{"compound": "orthorhombic Ir2LaB2", "space_group": "Fddd", "system": "(011) surface plane", "method": "r²SCAN", "surface formation energy [J/m²]": 1.7}
{"compound": "rhombohedral Sr2N", "space_group": "R-3m", "method": "r²SCAN", "cell volume per atom [Å³/atom]": 30}
{"compound": "cubic RhCoMnSb", "space_group": "F-43m", "method": "r²SCAN", "calculated density [g/cm^3]": 9.58, "energy above the convex hull of competing phases [meV atom⁻¹]": 49, "cohesive energy (E_coh) [eV per atom]": 4.31, "N(E_F) [per eV per atom]": 0.19}
{"compound": "Hf3Ta2Si3", "space_group": "P63/mcm", "method": "r²SCAN", "total magnetic moment per atom [μ_B/atom]": 0.0}
{"compound": "monoclinic Sn2Ni2CoS2", "space_group": "C2/m", "method": "r²SCAN", "formation energy per atom [eV per atom]": -0.4}
{"compound": "KLa12BiSn2O24", "space_group": "R3", "method": "r²SCAN", "cell volume per atom [Å³/atom]": 18}
{"compound": "Sc2OsGa", "space_group": "Fm-3m", "system": "(111) surface", "method": "r²SCAN", "vacuum work function [eV]": 3.7}
{"compound": "orthorhombic VRb3O4", "space_group": "Pnma", "system": "hydrogen interstitial (H(i))", "method": "derived from HSE06, and from the study of a defect (r²SCAN, against HSE06's band edges)", "formation energy of H⁺ with the Fermi level at the H donor level [eV]": 1.75}
{"compound": "trigonal Ta4Ti13O4N15", "space_group": "P-3m1", "method": "r²SCAN", "cell volume per atom [Å³/atom]": 10}
{"compound": "orthorhombic Hf2ScSrN4", "space_group": "Imma", "method": "r²SCAN", "cell volume per atom [Å³/atom]": 13}
{"compound": "orthorhombic Co6FeMn5", "space_group": "Cmmm", "system": "(132) surface plane", "method": "r²SCAN", "vacuum work function [eV]": 4.5}
{"compound": "NaZnIn2(PO4)3", "space_group": "C2/c", "method": "r²SCAN", "calculated density [g/cm^3]": 4.34, "energy above the convex hull of competing phases [meV atom⁻¹]": 2, "cohesive energy (E_coh) [eV per atom]": 4.98}
{"compound": "NaCu3Ti4O12", "space_group": "Im-3", "system": "double counting: following, kelvin: 600", "method": "r²SCAN+DMFT at 600 K", "magnetic-ion PDOS normalized to the total DOS at the poorer DMFT gap edge (0 when the gap is absent or determined by a wide band) [%]": 0.00}
{"compound": "cuprite (Cu2O)", "method": "the RPA on the volume (on r²SCAN's orbitals)", "V_0 (RPA) [Å³/atom]": 13.25, "experiment": "volume 12.97 Å³/atom (diffraction)"}
{"compound": "monoclinic CaSr2Li4Si2N6", "space_group": "C2/m", "system": "(112) surface plane", "method": "r²SCAN", "valence band maximum below the vacuum level [eV]": 2.7}
{"compound": "cubic BiLa3O6", "space_group": "Ia-3", "method": "HSE", "cell volume per atom [Å³/atom]": 18}